First-principles data

[r²SCAN+rVV10 shifted to the HSE06 gap] monoclinic Be1 F4 Sn1 in No. 11: photon energy at which the direct absorption coefficient reaches 1 μm⁻¹ = 6.00 eV, theoretical optical absorption onset relative to E_g = 0.36 eV, photon energy at which the direct absorption coefficient reaches 10 μm⁻¹ = 6.06 eV, linear absorption coefficient (direct transitions, 589 nm) = 0.00 per μm, ideal PCE at 0.5 μm absorber thickness (direct transitions only) = 0.0 %
[r2SCAN] trigonal ordered Rb0.5K1.5RuO4 in No. 164: hull distance = 67 meV/atom, E_coh per atom = 4.19 eV per atom, density = 3.24 g/cc
[r2SCAN] Ni2TiGe in P63/mmc: n(Ge 4p) per atom summed over filled states = 3.3, normalized first moment of the occupied Ge 4p projected density of states about E_F = -4.23 eV
[r2SCAN] monoclinic Al4 Au2 Zr3 in No. 12: mean imaginary part of the interband dielectric function from 800 to 2500 nm = 30
[r²SCAN+rVV10] CsCuAm2S4 in Cmcm: magnitude of C_Q(Cu) = 11.8 MHz, highest ν_NQR(Cu) = 6.23 MHz
[HSE06] C4H2Cl2N4O3 in P21/c: theoretical E_g^dir = 4.33 eV, theoretical energy gap including spin-orbit interaction = 4.33 eV
[r2SCAN] triclinic Pd1 Pt4 Zn1 in No. 2: n(Pd 4d) per atom summed over filled states = 9.3, normalized first moment of the occupied Pd 4d projected density of states about E_F = -2.78 eV, n(Pt 5d) per atom summed over filled states = 9.0, normalized first moment of the occupied Pt 5d projected density of states about E_F = -3.23 eV, n(Zn 3d) per atom summed over filled states = 10, normalized first moment of the occupied Zn 3d projected density of states about E_F = -7.27 eV
[r2SCAN] tetragonal Cr1 Nb2 Pd9 in No. 123: Nb–Pd nearest-neighbor distance = 2.68 angstrom, NN Pd–Pd separation = 2.75 angstrom, Cr–Pd nearest-neighbor distance = 2.78 angstrom
[r2SCAN] monoclinic Fe1 S2 in No. 12: volume = 13.9 Å³/atom [observed: Fe1 S2 (Pa-3): volume = 13.25 Å³/atom (diffraction)]
[r2SCAN] Ba2CaNbO6 in Fm-3m: Curie temperature (Tc) = 121 K, magnetic transition temperature (MFA) = 169 K, Curie–Weiss θ = 169 K, magnon band width = 807 meV
[r2SCAN] rhombohedral Am1 Na6 O6 in No. 148: hull distance = 0.0 meV/atom, E_coh per atom = 3.86 eV per atom, density = 4.43 g/cc, formation energy E_f calculated with spin–orbit coupling (SOC) = -1.943 eV per atom
[r2SCAN] monoclinic Hf3 In2 S6 in No. 12: interband contribution to ε_2 at 3 eV = 11, interband contribution to ε_2 at 5 eV = 5.7